How well do first-principles methods describe apatite-type Sr5(AsO4)3F?

Volume: calculated: DFT-r2SCAN 15.3 Å³/atom | lab: 15.22 Å³/atom (294 K, diffraction)